Calculated properties

* MgV2Ru3 (P-3m1): r²SCAN average volume per atom 13.6 Å³ per atom
* Ba16Mn7TiO32 (C2/m): r²SCAN+U shear modulus of elasticity 56 GPa, Young's modulus E 143 GPa
* (101)-oriented SrPt2InGe surface (P4/nmm): r²SCAN γ_surf 0.91 J m⁻²
* Hf3Co2Au3 (P-62m): r²SCAN net magnetization 0.00 μB per atom
* Cu2CrSe4 (P-42m), orbitals: Cr Cu Se: r²SCAN+rVV10 Se p contribution to the monolayer conduction band minimum 14 %
* o-CsCu5S3: r²SCAN average volume per atom 18.7 Å³ per atom [observed: volume = 18.95 Å³/atom (diffraction)]
* Ca6Ag16N (Im-3m): r²SCAN shear modulus of elasticity 28 GPa, Young's modulus E 75 GPa
* (0001)-oriented La9Al5Se21 surface (R3): r²SCAN γ_surf 0.61 J m⁻²
* Bi10Mo3O24 (C2), Si on the Bi site: the study of a defect in HSE06 (with r²SCAN's lattice and size correction) donor ionisation energy E_C − E_D calculated with HSE06 0.85 eV, deepest defect level from the nearest band edge (HSE06) 0.85 eV
* Ba2Ag2Sn (C2/c): r²SCAN mass density 6.54 g/cc, decomposition energy (negative if stable) 25 meV per atom, cohesive energy 3.10 eV atom⁻¹, N(E_F) 0.10 per eV per atom
* TlNi2S2 (I4/mmm): r²SCAN (remark: the magnetic order is undecided) max. atomic moment 1.02 μ_B, net magnetization 0.00 T, Fermi-level spin polarization magnitude 0.00 %, FM stabilisation energy against the most favourable competing order -2 meV per magnetic atom
* CaFe4B4 (P4_2/n): r²SCAN enthalpy of formation -0.26 eV atom⁻¹
* GdRh2Zn (P4/mmm): r²SCAN computed bandgap 0.00 eV
* Ta3MoS8 (R3m): r²SCAN+rVV10 enthalpy of formation -1.15 eV atom⁻¹
* NbOsSi (Pnma), (112) surface: r²SCAN WF 4.68 eV
* BaZn11 (I41/amd): r²SCAN average volume per atom 16.5 Å³ per atom
* (0001)-oriented GeSb2Te4 surface (R3m): r²SCAN+rVV10 (remark: from the mean of two unlike faces) semi-local DFT electron affinity (EA) 4.49 eV, ionization potential (semilocal DFT) 4.57 eV
* Cu3AuGa (Pnma): r²SCAN enthalpy of formation -0.08 eV atom⁻¹
* Mg2GaSbN4 (Pc): r²SCAN bulk elastic modulus 142 GPa
* (123)-oriented Cu2AlBO4 surface (I-4): r²SCAN (remark: may be polar) γ_surf 0.97 J m⁻²
* Sr16MoSi7O32 (P1): r²SCAN0 enthalpy of formation -3.23 eV atom⁻¹
* WSiO5 (Cc): r²SCAN enthalpy of formation -2.57 eV atom⁻¹
* Y4Mo4O11 (Pbam): the study of doping limits (r²SCAN+rVV10, against HSE06's band edges) depth of the n-type pinning level below the bottom of the conduction band -1.14 eV
* (110)-oriented A15 Mo3Sn surface (Pm-3n): RPBE RPBE ΔE_ads(*C) 1.13 eV, RPBE ΔE_ads(*O) -0.94 eV, DFT-RPBE ΔΔE_ads(C − O) 2.07 eV